compound & space group & functional & remark & result & measured \\
\hline
Na3Cu2FeO6 & C2/m & Boltzmann equation in the hybrid HSE06 & without scattering by spins & ratio of the best direction's lattice thermal conductivity to the worst's at 300 K by the Boltzmann equation in HSE06 2.17; lattice thermal conductivity in its worst direction at 300 K by the Boltzmann equation in HSE06 7.06 W/(m K); mean lattice thermal conductivity in HSE06 at 300 K 11.92 W/(m K) & - \\
rhombohedral chromium(III) fluoride (CrF3) & R-3c & Boltzmann equation in the hybrid HSE06 & without scattering by spins & ratio of the best direction's lattice thermal conductivity to the worst's at 300 K by the Boltzmann equation in HSE06 1.61; lattice thermal conductivity in its worst direction at 300 K by the Boltzmann equation in HSE06 10.99 W/(m K); mean lattice thermal conductivity at 300 K by the Boltzmann equation in HSE06 13.22 W/(m K) & - \\
cubic iron orthogermanate (Fe2GeO4) & Fd-3m & Boltzmann equation in the hybrid HSE06 & without scattering by spins, k-mesh untested & ratio of the best direction's lattice thermal conductivity to the worst's at 300 K by the Boltzmann equation in HSE06 1.10; lattice thermal conductivity in its worst direction at 300 K by the Boltzmann equation in HSE06 10.77 W/(m K); mean lattice thermal conductivity in HSE06 at 300 K 11.5 W/(m K) & - \\
SrGd2Se4 & I-42d & Boltzmann equation in the hybrid HSE06 & without scattering by spins & ratio of the best direction's lattice thermal conductivity to the worst's at 300 K by the Boltzmann equation in HSE06 1.09; lattice thermal conductivity in HSE06 at 300 K in the worst direction 0.82 W/(m K); mean lattice thermal conductivity at 300 K by the Boltzmann equation in HSE06 0.86 W/(m K) & - \\
shcherbinaite (vanadium pentoxide) & - & Boltzmann equation in the hybrid HSE06+D3 & - & ratio of the best direction's lattice thermal conductivity to the worst's at 300 K by the Boltzmann equation in HSE06 3.90; share of the lattice thermal conductivity that is tunnelling between modes in HSE06 at 300 K 5.21 %; mean width of the phonons, as a share of their frequency, in HSE06 at 300 K 2.3 %; lattice thermal conductivity in its worst direction at 300 K by the Boltzmann equation in HSE06 2.69 W/(m K); mean lattice thermal conductivity at 300 K by the Boltzmann equation in HSE06 6.53 W/(m K) & thermal conductivity = 4.4 W/(m K) (298 K) \\
wurtsalt ZnZrN2 & P3m1 & Boltzmann equation in the hybrid HSE06 & - & ratio of the best direction's lattice thermal conductivity to the worst's at 300 K by the Boltzmann equation in HSE06 1.07; lattice thermal conductivity in its worst direction at 300 K by the Boltzmann equation in HSE06 8.87 W/(m K); mean width of the phonons, as a share of their frequency, in HSE06 at 300 K 3.0 %; mean lattice thermal conductivity at 300 K by the Boltzmann equation in HSE06 9.27 W/(m K) & - \\
alpha-MnMoO4-type chromium vanadate & C2/m & Boltzmann equation in the hybrid HSE06 & without scattering by spins & ratio of the best direction's lattice thermal conductivity to the worst's at 300 K by the Boltzmann equation in HSE06 1.24; lattice thermal conductivity in its worst direction at 300 K by the Boltzmann equation in HSE06 10.29 W/(m K); mean lattice thermal conductivity at 300 K by the Boltzmann equation in HSE06 11.49 W/(m K); mean lattice thermal conductivity in HSE06 at 300 K in grains of 50 nm 5.3 W/(m K) & - \\
Sn2Te3 & R-3m & Boltzmann equation in the hybrid HSE06+D3 & without scattering by electrons; metallic, and in good metals electrons carry most of the heat; the lattice part leaves out scattering by electrons, so may be too high & ratio of the best direction's lattice thermal conductivity to the worst's at 300 K by the Boltzmann equation in HSE06 1.46; lattice thermal conductivity in its worst direction at 300 K by the Boltzmann equation in HSE06 1.82 W/(m K); mean lattice thermal conductivity in HSE06 at 300 K 2.37 W/(m K) & - \\
AsSe2 & C2 & Boltzmann equation in the hybrid HSE06+D3 & relaxed again to a b axis 7% shorter than its try's & ratio of the best direction's lattice thermal conductivity to the worst's at 300 K by the Boltzmann equation in HSE06 4.45; share of the lattice thermal conductivity that is tunnelling between modes at 300 K by the Boltzmann equation in HSE06 6.75 %; mean width of the phonons, as a share of their frequency, at 300 K by the Boltzmann equation in HSE06 1.51 %; lattice thermal conductivity in its worst direction at 300 K by the Boltzmann equation in HSE06 0.50 W/(m K); mean lattice thermal conductivity in HSE06 at 300 K 1.64 W/(m K) & - \\
tetragonal WMo2O6 & P42/mnm & Boltzmann equation in the hybrid HSE06 & without scattering by spins & ratio of the best direction's lattice thermal conductivity to the worst's at 300 K by the Boltzmann equation in HSE06 1.46; lattice thermal conductivity in HSE06 at 300 K in the worst direction 5.96 W/(m K); mean lattice thermal conductivity at 300 K by the Boltzmann equation in HSE06 7.78 W/(m K) & - \\
CaV3O7 & Pnma & Boltzmann equation in the hybrid HSE06 & without scattering by spins & ratio of the best direction's lattice thermal conductivity to the worst's at 300 K by the Boltzmann equation in HSE06 3.10; lattice thermal conductivity in its worst direction at 300 K by the Boltzmann equation in HSE06 2.13 W/(m K); mean lattice thermal conductivity at 300 K by the Boltzmann equation in HSE06 4.97 W/(m K); mean lattice thermal conductivity in HSE06 at 300 K in grains of 50 nm 3.2 W/(m K) & - \\
Cu3Mg(OH)6Cl2 & P-3m1 & Boltzmann equation in the hybrid HSE06+D3 & without scattering by spins & ratio of the best direction's lattice thermal conductivity to the worst's at 300 K by the Boltzmann equation in HSE06 2.68; lattice thermal conductivity in its worst direction at 300 K by the Boltzmann equation in HSE06 2.25 W/(m K); mean lattice thermal conductivity in HSE06 at 300 K 4.8 W/(m K) & - \\
tetragonal TaVO4 & I41md & Boltzmann equation in the hybrid HSE06 & without scattering by spins & ratio of the best direction's lattice thermal conductivity to the worst's at 300 K by the Boltzmann equation in HSE06 1.05; lattice thermal conductivity in its worst direction at 300 K by the Boltzmann equation in HSE06 12.22 W/(m K); mean lattice thermal conductivity in HSE06 at 300 K 12.66 W/(m K) & - \\
Ra2Cu3O5 & Cmmm & Boltzmann equation in the hybrid HSE06 & without scattering by spins & ratio of the best direction's lattice thermal conductivity to the worst's at 300 K by the Boltzmann equation in HSE06 2.12; lattice thermal conductivity in its worst direction at 300 K by the Boltzmann equation in HSE06 2.66 W/(m K); mean lattice thermal conductivity in HSE06 at 300 K 4.15 W/(m K) & - \\
tetragonal CaCuF4 & I4/mcm & Boltzmann equation in the hybrid HSE06 & without scattering by spins & ratio of the best direction's lattice thermal conductivity to the worst's at 300 K by the Boltzmann equation in HSE06 1.13; lattice thermal conductivity in its worst direction at 300 K by the Boltzmann equation in HSE06 3.99 W/(m K); mean lattice thermal conductivity in HSE06 at 300 K 4.16 W/(m K) & - \\
rhombohedral Mg2InCr3S8 & R-3m & Boltzmann equation in the hybrid HSE06 & without scattering by spins & ratio of the best direction's lattice thermal conductivity to the worst's at 300 K by the Boltzmann equation in HSE06 1.05; lattice thermal conductivity in its worst direction at 300 K by the Boltzmann equation in HSE06 11.71 W/(m K); mean lattice thermal conductivity in HSE06 at 300 K 11.9 W/(m K) & - \\
monoclinic KGdCuO3 & C2/m & Boltzmann equation in the hybrid HSE06 & without scattering by spins & ratio of the best direction's lattice thermal conductivity to the worst's at 300 K by the Boltzmann equation in HSE06 4.06; lattice thermal conductivity in its worst direction at 300 K by the Boltzmann equation in HSE06 1.88 W/(m K); mean lattice thermal conductivity in HSE06 at 300 K 5.15 W/(m K) & - \\
triclinic CuMgP2O7 & P-1 & Boltzmann equation in the hybrid HSE06 & without scattering by spins & ratio of the best direction's lattice thermal conductivity to the worst's at 300 K by the Boltzmann equation in HSE06 2.12; lattice thermal conductivity in its worst direction at 300 K by the Boltzmann equation in HSE06 2.63 W/(m K); mean lattice thermal conductivity in HSE06 at 300 K 4.22 W/(m K) & - \\
Ba3CoTa2O9 & P-3m1 & Boltzmann equation in the hybrid HSE06 & without scattering by spins & ratio of the best direction's lattice thermal conductivity to the worst's at 300 K by the Boltzmann equation in HSE06 1.24; lattice thermal conductivity in its worst direction at 300 K by the Boltzmann equation in HSE06 4.35 W/(m K); mean lattice thermal conductivity in HSE06 at 300 K 5.03 W/(m K) & - \\
Hf3Ni3Sb4 & I-43d & Boltzmann equation in the hybrid HSE06 & - & ratio of the best direction's lattice thermal conductivity to the worst's at 300 K by the Boltzmann equation in HSE06 1.00; lattice thermal conductivity in its worst direction at 300 K by the Boltzmann equation in HSE06 3.13 W/(m K); mean width of the phonons, as a share of their frequency, in HSE06 at 300 K 0.9 %; mean lattice thermal conductivity at 300 K by the Boltzmann equation in HSE06 3.13 W/(m K) & thermal conductivity = 2.7 W/(m K) (polycrystal, 295 K, measured total thermal conductivity) \\
monoclinic gadolinium disulfide (GdS2) & P21/c & Boltzmann equation in the hybrid HSE06 & without scattering by spins & ratio of the best direction's lattice thermal conductivity to the worst's at 300 K by the Boltzmann equation in HSE06 1.15; lattice thermal conductivity in its worst direction at 300 K by the Boltzmann equation in HSE06 2.50 W/(m K); mean lattice thermal conductivity at 300 K by the Boltzmann equation in HSE06 2.75 W/(m K) & - \\
orthorhombic ScInS3 & Cmc21 & Boltzmann equation in the hybrid HSE06+D3 & - & ratio of the best direction's lattice thermal conductivity to the worst's at 300 K by the Boltzmann equation in HSE06 5.11; share of the lattice thermal conductivity that is tunnelling between modes at 300 K by the Boltzmann equation in HSE06 2.28 %; mean width of the phonons, as a share of their frequency, at 300 K by the Boltzmann equation in HSE06 1.65 %; lattice thermal conductivity in HSE06 at 300 K in the worst direction 1.70 W/(m K); mean lattice thermal conductivity at 300 K by the Boltzmann equation in HSE06 5.54 W/(m K) & - \\
ilmenite magnesium metastannate & - & Boltzmann equation in the hybrid HSE06 & - & ratio of the best direction's lattice thermal conductivity to the worst's at 300 K by the Boltzmann equation in HSE06 1.10; lattice thermal conductivity in its worst direction at 300 K by the Boltzmann equation in HSE06 12.02 W/(m K); mean width of the phonons, as a share of their frequency, in HSE06 at 300 K 1.4 %; mean lattice thermal conductivity at 300 K by the Boltzmann equation in HSE06 12.82 W/(m K) & MgSnO3 (phase not stated): thermal conductivity = 0.0761 W/(cm K) (317.3 K, bulk density 5.18 g/cm3, water absorption 0.26%) \\
cubic Zr3Al3N & Fd-3m & Boltzmann equation in the hybrid HSE06 & without scattering by electrons; metallic, and in good metals electrons carry most of the heat; the lattice part leaves out scattering by electrons, so may be too high & ratio of the best direction's lattice thermal conductivity to the worst's at 300 K by the Boltzmann equation in HSE06 1.00; lattice thermal conductivity in its worst direction at 300 K by the Boltzmann equation in HSE06 8.82 W/(m K); mean lattice thermal conductivity at 300 K by the Boltzmann equation in HSE06 8.82 W/(m K); mean lattice thermal conductivity in HSE06 at 300 K in grains of 20 nm 2.88 W/(m K) & - \\
orthorhombic LiMnVO4 & Cmcm & Boltzmann equation in the hybrid HSE06 & without scattering by spins & ratio of the best direction's lattice thermal conductivity to the worst's at 300 K by the Boltzmann equation in HSE06 1.25; lattice thermal conductivity in its worst direction at 300 K by the Boltzmann equation in HSE06 4.50 W/(m K); mean lattice thermal conductivity at 300 K by the Boltzmann equation in HSE06 5.00 W/(m K); mean lattice thermal conductivity in HSE06 at 300 K in grains of 50 nm 3.4 W/(m K) & - \\
orthorhombic PrAsTe & Pnma & Boltzmann equation in the hybrid HSE06 & k-mesh untested & ratio of the best direction's lattice thermal conductivity to the worst's at 300 K by the Boltzmann equation in HSE06 2.01; lattice thermal conductivity in its worst direction at 300 K by the Boltzmann equation in HSE06 3.56 W/(m K); mean lattice thermal conductivity in HSE06 at 300 K 5.09 W/(m K) & - \\
Ti2VO4 & Fdd2 & Boltzmann equation in the hybrid HSE06 & without scattering by spins & ratio of the best direction's lattice thermal conductivity to the worst's at 300 K by the Boltzmann equation in HSE06 1.61; lattice thermal conductivity in its worst direction at 300 K by the Boltzmann equation in HSE06 7.83 W/(m K); mean lattice thermal conductivity in HSE06 at 300 K 9.91 W/(m K) & - \\
triclinic PdCrF6 & P-1 & Boltzmann equation in the hybrid HSE06 & without scattering by spins & ratio of the best direction's lattice thermal conductivity to the worst's at 300 K by the Boltzmann equation in HSE06 1.67; lattice thermal conductivity in its worst direction at 300 K by the Boltzmann equation in HSE06 7.10 W/(m K); mean lattice thermal conductivity in HSE06 at 300 K 9.38 W/(m K) & - \\
tetragonal copper chromite & I41/amd & Boltzmann equation in the hybrid HSE06 & without scattering by spins & ratio of the best direction's lattice thermal conductivity to the worst's at 300 K by the Boltzmann equation in HSE06 1.26; lattice thermal conductivity in its worst direction at 300 K by the Boltzmann equation in HSE06 6.08 W/(m K); mean lattice thermal conductivity at 300 K by the Boltzmann equation in HSE06 7.13 W/(m K); mean lattice thermal conductivity in HSE06 at 300 K in grains of 20 nm 3.56 W/(m K) & - \\